ordered InP0.5Sb0.5 (space group R-3m) was studied in RPBE, where its DOS within ~0.4 eV of EF equals 0.437 states/eV per atom.

The (11-20) surface of MgS2 (space group R-3m) (21.9 Å film) was studied in DFT-HSE06, where its calculated energy band gap equals 2.1 eV.

Experimentally, Si0.5Ge0.5 (alloy, amorphous) has an optical gap of 1.43 eV (film, hydrogenated a-Si,Ge:H, about 50 at.% Ge, magnetron sputtered, Tauc plot). SiGe (space group P3m1) was studied in mBJ, where its calculated max. energy gap near EF equals 1.102 eV and its calculated E_LUMO − E_HOMO equals 1.102 eV.

The (11-20) face of indium titanium arsenide InTiAs2 (space group P3m1) (8.4 Å thick) was studied in DFT-PBE, where its work function φ equals 4.7 eV.

hexagonal InGaO3(10-10) (space group P63/mmc) (11.4 Å thick) was studied in DFT (LDA), where its CBM depth below vacuum equals 5.1 eV.

Within SevenNet-0 (machine-learned potential), F substituting for O in cubic BaSnO3 (space group Pm-3m) (sublattice concentration 1/24) is found to have a substitution energy E_sub of -0.9 eV.

As measured, In2O3 (Ia-3) has an electron affinity of 4.5 eV. Within DFT-PBEsol, rh-In2O3(0001) (7.4 Å thick) is found to have a CBM depth below vacuum of 5.2 eV.

Within DFT-PBE, the (001) surface of FeB-type TiSi (space group Pnma) (5.0 Å film) is found to have a DOS within ~0.2 eV of EF of 1.267 states/eV per atom.

quartz-type GeO2(0001) (5.7 Å thick) was studied in PBE0@PBE, where its CBM depth below vacuum equals 5.5 eV.

A neutral vacant Si site (site 1 of 5) in tin silicide SnSi5 (space group P-3m1) (36-atom cell, Si-rich growth conditions) was studied in vdW-DF-C09 (remark: doubtful: it includes the strain energy of another functional's geometry), where its E_form equals 2.6 eV.

A neutral Sc vacancy (site 1 of 3) in YSc3O6 (space group R3) (40-atom cell, from the pure elements) was studied in DFT-PBE, where its E_form equals 13.0 eV.

Within DFT-r2SCAN, Cd substituting for Al in ordered Sc0.75Al0.25N (space group R-3m) (sublattice concentration 1/4) (remark: doubtful: the moment doesn't fit the electron count, so bands are partly filled on this k-mesh) is found to have a net spin magnetisation per cell of 0.780 μB and a maximum site-projected spin moment of 0.075 μB.

Within DFT-PBEsol, a two-dimensional structure of Hf6Se10TeS is found to have an ionization potential of 5.5 eV.

Ga substituting for Ge in ordered Ge0.5Si0.5C (space group P-6m2) (sublattice concentration 1/9) was studied in r2SCAN+D3(BJ), where its lattice constant a equals 3.156 angstrom, its cell length c equals 6.983 angstrom, its avg. dopant–NN distance (3 neighbors) equals 1.850 angstrom and its ΔV/V (per-atom volumes) equals 0.244 %.

Within DFT-PBEsol, a two-dimensional structure of Si3H (F substituted for the outermost H atoms) is found to have an average distance from each atom to its closest neighbor of 1.984 angstrom, a vertical distance between the top and bottom atoms of 10.23 angstrom and a nearest-neighbour separation between a substitutional atom and the host film of 1.620 angstrom.

Within DFT-PBEsol, wurtzite SnC(11-20) (space group P63mc) (H-terminated 10.7 Å slab) is found to have a CBM depth below vacuum of 2.6 eV.

Li4SrB2O6 (space group P42/mnm) was studied in HSE06@PBE, where its calculated energy band gap equals 5.8 eV.

As measured, AgInSe2 (chalcopyrite, I-42d) has a density of 5.81 g/cm³ (X-ray). CuAu-ordered AgInSe2 was studied in DFT-PBEsol, where its lattice constant a equals 4.208 angstrom, its cell length c equals 6.158 angstrom, its density equals 5.796 g/cm3, its average distance from each atom to its closest neighbor equals 2.602 angstrom and its average distance d_avg from Se to the 4 nearest atoms equals 2.607 angstrom.

Within DFT-PBEsol, Cd substituting for Ag in intermetallic AgAu (space group R-3m) (sublattice concentration 1/16) is found to have a substitution energy E_sub of -0.3 eV.

Within HSE06@PBE, the (001) surface of α-PbF2 (space group Pnma) (11.7 Å film) is found to have a CBM depth below vacuum of 2.0 eV.

Within DFT-r2SCAN, the titanium tin oxide TiSn2O6 (space group C222) (remark: doubtful: it includes the strain energy of another functional's geometry) is found to have an enthalpy of formation of -2.0 eV atom⁻¹.

A sheet of SnBiSbTe4 (space group R3m) (1 layer) was studied in r2SCAN+rVV10 (remark: doubtful), where its ionization potential equals 5.2 eV.

Within DFT (LDA), neutral Al on the Sc site in ScGaAlInO6 (space group R3) (40-atom supercell, referenced to the pure elements) is found to have an E_form of 1.6 eV.

Within DFT-PBE, Si substituting for Ga in gallium aluminum arsenide Ga2AlAs3 (space group I-4m2) (sublattice concentration 1/10) is found to have a substitution energy E_sub of 1.4 eV.

Within DFT-r2SCAN, intermetallic Li11Mg (space group P-6m2) is found to have a DOS within ~0.4 eV of EF of 0.404 states/eV per atom.

the cadmium titanium tin oxide Cd2TiSnO6 (space group R3) was studied in DFT-PBE (remark: doubtful: it includes the strain energy of another functional's geometry), where its mixing energy relative to CdSnO3 and CdTiO3 in the R-3 structure equals 24.95 meV/atom.

Within DFT-PBE, the (11-20) surface of delta′-NbN (space group P63/mmc) (4.5 Å film) is found to have an average distance from each atom to its closest neighbor of 2.038 angstrom, a slab thickness d between the centres of the outermost atoms of 2.931 angstrom and a minimum distance between any two atoms of 2.005 angstrom.

the iron hafnium manganese oxide Fe4HfMnO8 (space group F-43m) was studied in DFT-r2SCAN (remark: not the ground state), where its DOS within ~0.4 eV of EF equals 0.565 states/eV per atom, its degree of spin polarisation around EF equals -68.37 % and its maximum site-projected spin moment equals 4.455 μB.

Within HSEsol, the (001) surface of monoclinic ZrO2 (space group P21/c) (5.3 Å film) (remark: doubtful: the cells may differ in a second way, such as a distortion that only some of them made, so their differences needn't come from the stated change) is found to have an ionization potential of 8.1 eV.

Within MS2, a (110)-oriented slab of indium nitride InN (roughly 11 Å in thickness, outermost In sites occupied by Ga) is found to have a CBM depth below vacuum of 5.2 eV.

Within DFT-r2SCAN, the titanium tantalum niobium carbide TiTaNbC3 (space group Pm) is found to have a DOS within ~0.4 eV of EF of 0.297 states/eV per atom.

When AgAlTe2 (I-42d) is measured, the volume is 29.31 Å³/atom (diffraction). Within DFT-PBE, AgAlTe2 (space group R-3m) is found to have an average volume per atom of 25 A^3/atom.